First-principles data

[r2SCAN] triclinic CaGe2O5, +1.5% uniaxial strain along [010]: electron effective mass m* = 0.35 m_e
[PET-OMAD-S (machine-learned potential)] Hf2ZrTiO8 (P-42m), +0.75% uniaxial strain along [100]: mean atomic volume = 10.6 A^3/atom
[SevenNet-0 (machine-learned potential)] orthorhombic Zr2PbBaO6 (Pmm2, orthorhombic): lowest optical phonon frequency at Γ (imaginary shown as negative) = -78.66 cm^-1
[PBEsol] trigonal PdCo10Fe3 (P3m1, trigonal): net magnetization = 1.65 Bohr magnetons per atom
[PBE] monoclinic CrV3O8 (C2/m, monoclinic), +3% biaxial strain in the (100) plane: mean atomic volume = 10.2 A^3/atom
[HSE06] orthorhombic Sn2CaSrO6 (Pmma, orthorhombic), Pmma order with 33% unlike pairs: calculated energy band gap = 3.64 eV
[LDA] tetragonal Bi4AlCdSr2 (I-4m2, tetragonal), on the lattice of Sr2CdInBi4: density of states N(E) averaged over approximately EF ± 0.2 eV = 0.265 states/eV per atom
[HSE06@PBE] Al8Se5S3 (P3m1): calculated energy band gap = 1.93 eV
[PBE] tetragonal Pb2ScTaO6 (lead scandium tantalum oxide) (P4/mmm, tetragonal), at 2 GPa (remark: doubtful): hole effective mass (harmonic mean over directions) = 0.506 m_e
[r2SCAN] HfTa4C5 (Immm), +1% uniaxial strain along [001]: density of states N(E) averaged over approximately EF ± 0.2 eV = 0.256 states/eV per atom, strain energy = 1.805 meV/atom, uniaxial tensile stress (negative in compression) = 5.054 GPa
[PW91] tetragonal Al2Ni (I4/mmm, tetragonal): density of states N(E) averaged over approximately EF ± 0.2 eV = 0.255 states/eV per atom, average Fermi velocity = 8.203 10⁵ m/s
[MACE-MPA-0 (machine-learned potential)] orthorhombic SnSi3O8 (Pmmm, orthorhombic): lowest optical phonon frequency at Γ (imaginary shown as negative) = 141.7 cm^-1
[HSE06@PBE] HfZrSe4 (P-4m2): calculated smallest direct gap = 1.200 eV
[r²SCAN+rVV10] rhombohedral RuPbAs2 (R3m, rhombohedral): density of states N(E) averaged over approximately EF ± 0.2 eV = 0.770 states/eV per atom, average Fermi velocity = 3.935 10⁵ m/s
[GW (G0W0@PBE)] trigonal ScInCu2O4 (P-3m1, trigonal): calculated smallest direct gap = 2.217 eV
[PBEsol] trigonal AlGaInSb3 (P3m1, trigonal) (remark: doubtful: the k-mesh, or the interpolation on it, may be too coarse): GH = 22.91 GPa, modulus of elasticity (Hill average) = 59.40 GPa, elastic modulus C11 = 80.01 GPa, elastic modulus C12 = 38.00 GPa, Poisson's ratio νH in the Hill approximation = 0.296, empirically predicted hardness HV = 3.460 GPa
[PBEsol] monoclinic Ge3Si3C (Cm, monoclinic), +2% uniaxial strain along [001]: density of states N(E) averaged over approximately EF ± 0.4 eV = 0.085 states/eV per atom
[PET-OMAD-S+D3(BJ) (machine-learned potential)] rhombohedral bismuth triselenide (R-3m, rhombohedral): mean atomic volume = 26.6 A^3/atom [measured: volume 28.38 Å³/atom (diffraction)]
[r2SCAN] AlS (aluminium monosulfide), freestanding sheet: ionization potential = 6.32 eV
[PBE+D3] Au5Bi (R32), +0.8% uniaxial strain along [1-100]: mean atomic volume = 19.6 A^3/atom
[PBEsol] orthorhombic Nb2Pd3Se8 (Pbam, orthorhombic), -1.2% uniaxial strain along [100]: electron effective mass m* = 0.50 m_e
[rev-vdW-DF2] trigonal Ag2As2SnS6 (P-3, trigonal) (remark: doubtful: it relaxed to a cell whose proportions differ from the given one's by over 8%): lowest optical phonon frequency at Γ (imaginary shown as negative) = 25.99 cm^-1
[PET-OMAD-S (machine-learned potential)] rhombohedral WTiLi2O6 (R3, rhombohedral): elastic modulus C44 = 58.29 GPa, Poisson's ratio νH in the Hill approximation = 0.255, aggregate compressional wave velocity VP = 6.050 km s⁻¹, aggregate shear-wave velocity VS = 3.472 km s⁻¹, Debye temperature from elastic constants = 533.8 K
[PBE] Ge (Fm-3m): calculated energy band gap = 0.00 eV